DFT results

PBE linear response, mean field gives Sc2Fe3Co (R-3m) (transition: Curie) a Curie temperature TC in the mean-field approximation (linear-response method) of 1271 K.
DFT (r2SCAN) gives orthorhombic TmMg5Tl3 (Amm2) (remark: 4f moments left out) a net magnetic moment μ of 0.00 μB/atom.
DFT (r2SCAN) predicts that ThCr2Si2-type LaIr2Si2 has a calculated energy band gap of 0.00 eV. In experiments on LaIr2Si2 (P4/nmm), the band gap is 0 eV (a metal, no gap).
DFT (PBE) predicts that hexagonal CaAgP (P-62m) has a net magnetic moment μ of 0.00 μB/atom.
DFT (r2SCAN) gives orthorhombic KAsO3 (Pbcn) a net magnetic moment μ of 0.00 μB/atom.
DFT (PBE) predicts that NaOH (Cmc21) has a mass density of 2.11 g/cm^3, an E_hull (compound itself excluded from the hull) of -117 meV/atom and an atomisation energy per atom of 3.48 eV atom⁻¹. As measured, NaOH (Cmcm) has a density of 2.03 g/cm³ and a cohesive energy of 999.75 kJ/mol (enthalpy of atomisation at 298 K).
r2SCAN+U predicts that tetragonal Li4Ni3O3F4 (I4/mmm) has a mass density of 4.49 g/cm^3 and an E_hull (compound itself excluded from the hull) of 32 meV/atom.
r2SCAN+rVV10 gives orthorhombic HoScO2Br2 (Pmmn) a B0 of 41 GPa.
DFT (r2SCAN) gives tetragonal LaRu2As2 (I4/mmm) a net magnetic moment μ of 0.00 μB/atom.
r2SCAN+U predicts that monoclinic LaMnO3 (C2/c) has a mass density of 6.64 g/cm^3 and an electronic density of states at the Fermi level N(EF) of 0.05 per eV per atom. Experimentally, LaMnO3 (Pnma) has a density of 6.84 g/cm³.
hybrid DFT (HSE06) gives orthorhombic ScOCl (Pmmn) a calculated energy band gap of 5.99 eV.
HSEsol gives NaBaInAs2 (I-4m2) a calculated Eg (direct) of 0.21 eV and a mass density of 5.39 g/cm^3.